| compound | space group | case | theory | remark | vacuum work function [eV] | observed |
|---|---|---|---|---|---|---|
| Rh5Si3(010) | Pbam | film 5.1 angstroms in thickness | r2SCAN meta-GGA | - | 4.2 | - |
| Y2FeC2(001) | C2/m | film 22.5 angstroms in thickness | r2SCAN meta-GGA | doubtful | 2.3 | - |
| InS | - | tin dopant on an indium site in a sheet, 1 out of 18 | r2SCAN meta-GGA | doubtful | 4.6 | - |
| Sr4Ag | I4/m | (001) surface, 8.1 Å film | HSE06 hybrid DFT | - | 2.6 | - |
| ε-FeSi(001) | P2_13 | film 4.4 angstroms in thickness | r2SCAN meta-GGA | - | 4.3 | - |
| TaNbSn(100) | I4mm | film 8.8 angstroms in thickness | HISS+SOC | - | 3.9 | - |
| Te(110) | Pm-3m | film 11.1 angstroms in thickness | r2SCAN meta-GGA | - | 4.8 | Te (P3121): work function = 4.95 eV |
| MgCu4P2 | - | film with its surfaces parallel to the (001) planes, approximately 9 Å thick, indexed in the unit cell of the ordered structure | vdW-DF2 | - | 5.1 | - |
| CoPtNiSi3 | R3m | (11-20) surface, 3.7 Å film | GGA-PBEsol | doubtful: the cells may differ in a second way, such as a distortion that only some of them made, so their differences needn't come from the stated change | 4.9 | - |
| Ti5AlSn2(100) | I4/mcm | film 10.5 angstroms in thickness | r2SCAN meta-GGA | - | 4.3 | - |
| TiRu5Al4(110) | P4/mmm | film 8.5 angstroms in thickness | r2SCAN meta-GGA | - | 4.7 | - |
| TiVAl2 | I4/mmm | (100) surface, 11.6 Å film | DFT-LDA | - | 4.4 | - |